DFT results

With DFT-PBE, we obtain for the (0001) facet of trigonal Ir2Ni (space group P-3m1) (12.8 Å thick layer) a surface energy σ of 2.0 J/m².

Calculations on Va_{N}^{0} in orthorhombic Nb2CN (space group Imm2) (32-atom cell, μi = μi(pure element)) with SevenNet-0 (machine-learned potential) yield an energy of formation of 2.5 eV.

Calculations on the (1 0 1) facet of tetragonal Ni2B (space group I4/mcm) (4.8 Å thick layer) with SevenNet-0 (machine-learned potential) yield a surface energy σ of 2.0 J/m².

With DFT-PBEsol, we obtain for Bi substituting for Si in willemite-II Si3N4 (space group I-43d) (1 in 12) (remark: doubtful) a ΔE_sub of 6.9 eV.

With DFT-r2SCAN, we obtain for Zn_{Bi} in rhombohedral NaBiF4 (space group R-3m) (1 of 4 replaced) a total spin magnetic moment of the cell of 1 μB and a largest single-site spin moment (m_max) of 0.069 μB.

With DFT-PBE, we obtain for the (100) surface of Cd2Zn3Se4Te (space group Imm2) (6.3 Å film) a mean nearest-neighbor separation of 2.529 Å, a film thickness (nucleus to nucleus) of 4.942 Å and a shortest interatomic distance of 2.444 Å.

With DFT-PBE, we obtain for the (11-20) surface of TiMoN2 (space group P-6m2) (8.7 Å film) an electronic density of states near the Fermi level (within about 0.2 eV) of 0.674 states/eV per atom.

With DFT (LDA), we obtain for the (1 0 0) facet of orthorhombic AgCuS (space group Cmcm) (5.8 Å thick layer) an ionisation energy of 5.7 eV.

Calculations on Sb_{S} (site 2 of 2) in trigonal SnPtS2Se2 (space group P3m1) (1 of 8 replaced) with DFT (LDA) yield a theoretical HOMO-LUMO gap of 0.000 eV.

Calculations on the (11-20) surface of In2AlAs2Sb (space group P3m1) (4.3 Å film) with MACE-MPA-0 (machine-learned potential) yield a surface energy σ of 0.4 J/m².

With DFT-r2SCAN, we obtain for a (110)-oriented film of CdSe (ca. 8 Å thick) an ionisation energy of 5.2 eV.

With WC, we obtain for the (1 0 0) facet of orthorhombic VCoSi (space group Pnma) (8.9 Å thick layer) an electronic density of states near the Fermi level (within about 0.2 eV) of 0.800 states/eV per atom.

With PW91, we obtain for the (10-10) facet of hexagonal MoC (space group P63/mmc) (5.0 Å thick layer) an electronic density of states near the Fermi level (within about 0.2 eV) of 0.783 states/eV per atom.

Calculations on a 2D sheet of AlGa3Te2SeS with DFT-PBEsol yield a mean nearest-neighbor separation of 2.461 Å, a thickness excluding van der Waals radii of 4.928 Å, a lattice constant a of 3.863 Å, a unit-cell edge length b of 6.677 Å, a mean bond length at the Al site for 4-fold coordination of 2.445 Å and a mean bond length at the Ga site for 4-fold coordination of 2.535 Å.

With DFT-PBEsol, we obtain for tetragonal ZnInGaTe4 (space group I-4) (remark: doubtful) an effective mass of electrons of 0.09 m_e.

Calculations on the (0 1 0) facet of orthorhombic InSb (space group Pmmn) (6.1 Å thick layer) with r²SCAN+D3(BJ) yield an electron work function of 5.0 eV. As measured, InSb (zinc blende, F-43m) has a work function of 4.77 eV.

Calculations on the (0001) surface of ReFe3 (space group P63/mmc) (4.0 Å film) with DFT-PBEsol (remark: doubtful: it includes the strain energy of another functional's geometry) yield a surface energy σ of 3.5 J/m².

Calculations on a 2D sheet of tetragonal SiS2 (space group P42/nmc) (4-layer slab) with HSE06@PBE yield a theoretical direct band gap of 3.056 eV.

Calculations on 4H-Cu (space group P63/mmc) with DFT-PBEsol yield a lattice constant a of 2.524 Å, a c of 8.232 Å, a volumetric mass density of 9.291 g/cm3, a mean nearest-neighbor separation of 2.522 Å and a shortest interatomic distance of 2.522 Å. Measurements on Cu (Fm-3m) find a density of 8.92 g/cm³ (annealed).

Calculations on the (0 0 1) facet of tetragonal Li2MnCoAs2 (space group P-4m2) (18.7 Å thick layer) with DFT-PBE (remark: doubtful) yield a surface energy σ of 0.3 J/m².

Calculations on Va_{C}^{0} (site 1 of 2) in rhombohedral Ti4C3N (space group R-3m) (32 atoms/cell) with DFT-PBEsol yield a mean radial shift ⟨Δr⟩ of the defect's first neighbours (negative if inward) of 0.074 Å and a largest displacement magnitude among host-lattice atoms of 0.075 Å.

With DFT-PBEsol, we obtain for the (1 0 0) facet of tetragonal Pt2Si (space group I4/mmm) (9.8 Å thick layer) an electron work function of 5.3 eV. As measured, Pt2Si (I4/mmm) has a work function of 5.17 eV (photoemission in ultrahigh vacuum).

With DFT-r2SCAN, we obtain for Si_{Al} (site 1 of 2) in D022 VAl3 (space group I4/mmm) (1 of 27 replaced) a ΔE_sub of 0.4 eV.

Calculations on Cd substituting for In (site 3 of 3) in PtHgIn (space group P3m1) (1 in 12) with DFT-PBEsol yield a lattice constant a of 4.511 Å, a c of 10.99 Å, a ⟨d⟩ from the doped site to its 4 NNs of 2.817 Å and a ΔV_atom/V_atom of -0.053 %.

Calculations on a neutral Cu vacancy in Cu2GaAlO4 (space group C2/m) (under +2.4% of biaxial strain in the (10-10) plane, 32-atom cell) with DFT (LDA) (remark: doubtful) yield a total spin magnetic moment of the cell of 0.002 μB and a largest single-site spin moment (m_max) of 0.001 μB.

With DFT-PBEsol, we obtain for N_{i}^{0} in CsCl-type SrCd (32 atoms/cell) an electronic density of states near the Fermi level (within about 0.4 eV) of 0.714 states/eV per atom.

With DFT-PBEsol, we obtain for cubic Ag3Ir (space group Pm-3m) (remark: doubtful: it includes the strain energy of another functional's geometry) a formation energy from the elements of 0.5 eV per atom.

With DFT-PBE, we obtain for trigonal BaSr2Ti2SnO9 (space group P3m1) (remark: doubtful) a harmonic average of the effective mass of holes over crystal directions of 1.152 m_e.

With DFT (LDA), we obtain for the (11-20) facet of trigonal Mg2STe (space group P3m1) (8.6 Å thick layer) a conduction band minimum below the vacuum level of 3.3 eV.

With HSEsol, we obtain for the (1 0 0) facet of tetragonal ZrTiO4 (space group I-4m2) (7.8 Å thick layer) a theoretical direct band gap of 4.721 eV. Experimentally, bulk ZrTiO4 (alloy, Pbcn) has a band gap of 3.65 eV (diffuse reflectance at room temperature).

Calculations on PdSn4 (space group Ccce) with LAK (remark: doubtful) yield an electronic density of states near the Fermi level (within about 0.4 eV) of 0.391 states/eV per atom.

Calculations on YRe2SiB (space group Cmcm) with MACE-MPA-0 (machine-learned potential) yield a volume of 16 Å^3/atom.